alpha-cristobalite GeO2 (space group P41212)
functional: HSE06@PBE
computed electronic band gap: 5.35 eV
expt.: GeO2 (rutile, P42/mnm): band gap = 4.6 eV (single crystal, spectroscopic ellipsometry)